DFT results

compound & symmetry & system & method & remark & result & measured \\
\hline
Ge3As4 & P-43m & - & LDA & doubtful: the gap is so narrow that the bands may be crossed or inverted & theoretical E$_g$ 0.12 eV & - \\
AlCu & R-3m & - & MACE-MPA-0 (machine-learned potential) & - & mean atomic volume 13.7 Å^3/atom & AlCu (C2/m): volume = 14.03 Å³/atom (diffraction) \\
Mo$_2$S$_3$Se & P3m1, no. 156 & - & PBE+rVV10L & - & enthalpy of formation -0.89 eV per atom & - \\
TiSiC$_2$ & P6$_3$mc, no. 186 & (0001) biaxial strain, ε = +2% & PBE & - & theoretical min. direct gap 1.076 eV & - \\
Pb2HfSnO6 & P4/mmm & - & PBE & - & mean atomic volume 14.1 Å^3/atom & - \\
InGa$_3$N$_2$As$_2$ & Pm, no. 6 & under an applied pressure of 4 GPa & PBE & - & average DOS within approximately ±0.2 eV of the Fermi level 0.119 states/eV per atom & - \\
anatase (titania) & - & under biaxial strain of +3% in the (100) plane, other dimensions fixed & PBEsol & - & E(ε) − E(0) 24.27 meV per atom; mean in-plane stress (negative in compression) 10.74 GPa & - \\
BiInSeTe$_2$ & - & two-dimensional (2D) nanosheet & LDA & - & CBM effective mass 0.24 m0 & - \\